Zr2HfSnTe8 (space group P2/m) by GGA-PBEsol (remark: doubtful: it includes the strain energy of another functional's geometry) -> ΔEf -0.61 eV atom⁻¹
BiSbSe3, atomically thin sheet by GGA-PBEsol -> ionization energy 5.62 eV
NbLuBa2O6 (space group P4/mmm), P4/mmm chemical order, 33% hetero-pairs by DFT-LDA -> cell volume per atom 14.2 Å^3/atom
AlTi5SiC3 (space group R3m) by GGA-PBEsol -> N(E) within ~0.2 eV of EF 0.332 states/eV per atom
rutile titania (space group P42/mnm) by MS2 -> calculated energy gap 2.28 eV [experiment: band gap = 3.05 eV (rutile, approximate)]
InYN2 (space group P-4m2) by MACE-MPA-0+D3(BJ) (machine-learned potential) -> cell volume per atom 17.1 Å^3/atom
MoWTe4 (space group P-3m1), +1.6% (0001) biaxial strain, out-of-plane dimension fixed by DFT-LDA -> mh* (harmonic average over directions) 1.388 m0
SiGe (space group Cm) by PET-OMat-S (machine-learned potential) -> cell volume per atom 21.9 Å^3/atom
L10 GaTi (space group P4/mmm) by r²SCAN -> length of lattice vector a 2.799 angstrom, lattice parameter c 3.941 angstrom, mass per unit volume 6.322 g/cm3, mean NN distance 2.793 angstrom
GaB2AsSb2 (space group Imm2) by PET-OMAD-S+D3(BJ) (machine-learned potential) -> ΔEf 0.17 eV atom⁻¹
CaCu5-type lanthanum pentanickel, biaxially strained by +0.8% in the (0001) plane by GGA-PBE -> N(E) within ~0.2 eV of EF 0.988 states/eV per atom, spin polarization near the Fermi level -28.00 %, largest local spin magnetic moment μ_spin 0.321 μB
α-quartz silicon dioxide (space group P3221) by PET-OMat-S (machine-learned potential) -> cell volume per atom 13.3 Å^3/atom [experiment: volume = 12.62 Å³/atom (diffraction)]
Cu4AgNi (space group R-3m) by GGA-PBEsol -> cell volume per atom 14.5 Å^3/atom
SnSi3C4 (space group P-43m), under uniaxial strain of -1.2% in the [111] direction by GGA-PBEsol -> static dielectric constant ε0 11.6
M'-type yttrium orthotantalate, biaxially strained by +3% in the (100) plane by GGA-PBEsol -> longest O bond length in the first coordination shell 2.002 angstrom, strain perpendicular to the (100) plane -2.017 %
Sn3C2Ge (space group P3m1), biaxially strained by -2.4% in the (0001) plane by GGA-PBE (remark: doubtful) -> N(E) within ~0.4 eV of EF 0.279 states/eV per atom
InLi3O2 (space group Cmme) by MACE-MPA-0 (machine-learned potential) (remark: doubtful: it relaxed to a cell whose proportions differ from the given one's by over 8%) -> cell volume per atom 15.1 Å^3/atom
WTaC2 (space group P4/mmm) by GGA-PBEsol -> cell volume per atom 10.6 Å^3/atom
In4As3P (space group P-43m) by r²SCAN -> ΔEf -0.39 eV atom⁻¹
B3NPAs (space group Cm), at 10 gigapascals by GGA-PBEsol -> longest As bond length in the first coordination shell 2.052 angstrom, relative volume change -4.910 %
Sn3Ge3Si2 (space group P3m1) by GGA-PBEsol -> bulk modulus B 59 GPa
NbTaCN (space group Pmm2), under uniaxial strain of +2% in the [010] direction by GGA-PBE -> N(E) within ~0.2 eV of EF 0.559 states/eV per atom, average Fermi velocity 3.542 10⁵ m/s, total energy per atom referenced to zero strain 6.174 meV per atom, σ_uniaxial (tensile > 0) 8.728 GPa
MnZrO3 (space group R-3), -1.6% uniaxial strain along [1-100] by GGA-PBEsol -> cell volume per atom 11.9 Å^3/atom
rutile hafnium dioxide, biaxially strained by -3% in the (001) plane by GGA-PBE (remark: without LO-TO splitting) -> top zone-centre optical mode 825 1/cm [experiment: unstrained HfO2 (P21/c): highest zone-centre phonon = 773 cm⁻¹ (Raman scattering)]